Calculated properties

Crystal, Symmetry, Case, Method, Result, measured
inverse Heusler Mn2CoSi, -, -, r2SCAN meta-GGA, mass per unit volume 7.30 g/cm³; cohesive energy 4.28 eV per atom; density of states at the Fermi energy 0.46 per eV per atom, -
Sc3C2Cl, C2/m, -, r²SCAN+rVV10, ΔEf -1.18 eV per atom, -
monoclinic Hg4CdO5, C2, -, r²SCAN+rVV10, calculated Eg 1.51 eV, -
orthorhombic BaMnF4, Cmc21, -, r2SCAN meta-GGA, net spin moment 0.00 μB per atom, -
monoclinic V6O13, C2/m, -, r2SCAN meta-GGA, mass per unit volume 3.95 g/cm³; formation energy ΔEcp relative to the most competing phases -18 meV atom⁻¹; cohesive energy 6.01 eV per atom; density of states at the Fermi energy 0.23 per eV per atom, density 3.92 g/cm³
tetragonal Ga2TeSe2, I41md, -, DFT (PBE), volume 30.5 Å3/atom, volume 28.26 Å³/atom (diffraction)
monoclinic Ca6Bi2O9, P2, -, r2SCAN meta-GGA, ΔEf -2.60 eV per atom, -
tetragonal Y2CuO4, I4/mmm, -, r2SCAN meta-GGA, weight fraction released as O2 in the first step 5.2 %, -
cubic CoIr2S4, Fd-3m, -, "r²SCAN linear response, mean field", mean-field Néel temperature T_N from linear-response theory 239 K, -
Ti8O11, C2/m, -, r²SCAN+U, mass per unit volume 4.49 g/cm³; formation energy ΔEcp relative to the most competing phases 48 meV atom⁻¹, -
cubic Mg6PtO8, Fm-3m, -, r2SCAN meta-GGA, ΔEf -2.53 eV per atom, -
CoO(OH), R3m, -, r²SCAN+rVV10, volume 7.6 Å3/atom, CoO(OH) (P63/mmc): volume 7.77 Å³/atom (diffraction)
orthorhombic ThUB8, Cmmm, -, DFT (PBE), largest atomic magnetic moment 1.33 Bohr magnetons; saturation magnetic polarisation Js 0.00 T; magnitude of the spin polarisation of the Fermi-level density of states 0.0 %; FM stabilisation energy against the most favourable competing order -16 meV per magnetic atom, -
monoclinic Be3AlCrN5, P21, -, r2SCAN meta-GGA, net spin moment 0.00 μB per atom, -
orthorhombic NaTh3PSe5, Pmn21, -, HSE06 hybrid DFT, calculated Eg 0.62 eV, -
ScCm3O6, P21/c, -, HSE06 hybrid DFT, calculated Eg (direct) 4.64 eV, -
tetragonal RbZn2Sb2, I4/mmm, -, DFT (PBEsol), net spin moment 0.00 μB per atom, -
trigonal SrGa2Ge2, P-3m1, -, r2SCAN meta-GGA, calculated Eg 0.00 eV, -
orthorhombic BaSi2O2N2, Pbcn, -, r²SCAN+rVV10, net spin moment 0.00 μB per atom, -
tetragonal Be2SiO4, I-42d, -, DFT (PBE), compression modulus 189 GPa, "Be2SiO4 (phenakite, R-3): bulk modulus 201 GPa (single crystal, isothermal, single-crystal XRD compression)"
PmCo5, P6/mmm, -, r2SCAN meta-GGA, ΔEf -0.03 eV per atom, -
rhombohedral HfNb3Co8, R3m, -, r2SCAN meta-GGA, largest atomic magnetic moment 1.65 Bohr magnetons; saturation magnetic polarisation Js 0.86 T; magnitude of the spin polarisation of the Fermi-level density of states 16 %; FM stabilisation energy against the most favourable competing order 31 meV per magnetic atom, -
tetragonal BeB5P3, P-42m, -, DFT (PBE), net spin moment 0.00 μB per atom, -
cubic La3Ag3Bi4, I-43d, -, r²SCAN+rVV10, ΔEf -0.76 eV per atom, -
tetragonal Hf6IrPt2, I4/mmm, -, r2SCAN meta-GGA, volume 19.0 Å3/atom, -
β-SnSe, Cmcm, -, r2SCAN meta-GGA, r2SCAN electronic dielectric constant 21.98, "SnSe (Pnma): electronic permittivity 18 (single crystal, along b, 295 K, far-infrared reflectance)"
rhombohedral LuWN3, R3c, -, HSE06 hybrid DFT, calculated Eg (direct) 2.62 eV, -
orthorhombic YZrPS2, Fddd, -, r2SCAN meta-GGA, volume 24.5 Å3/atom, -
monoclinic BeB7, Cm, -, "diffusion Monte Carlo on cohesion (with LDA's fixed nodes, against r²SCAN+rVV10)", ΔE_coh (DMC − DFT) -0.34 eV per atom, -
NaV3Se6, Cm, -, r2SCAN meta-GGA, volume 23.8 Å3/atom, -
CoCrO4, I-4, transition: Néel, "r²SCAN linear response, mean field", mean-field Néel temperature T_N from linear-response theory 48 K, -
monoclinic NiAu(CN)3, P21/m, -, r2SCAN meta-GGA, volume 15.6 Å3/atom, -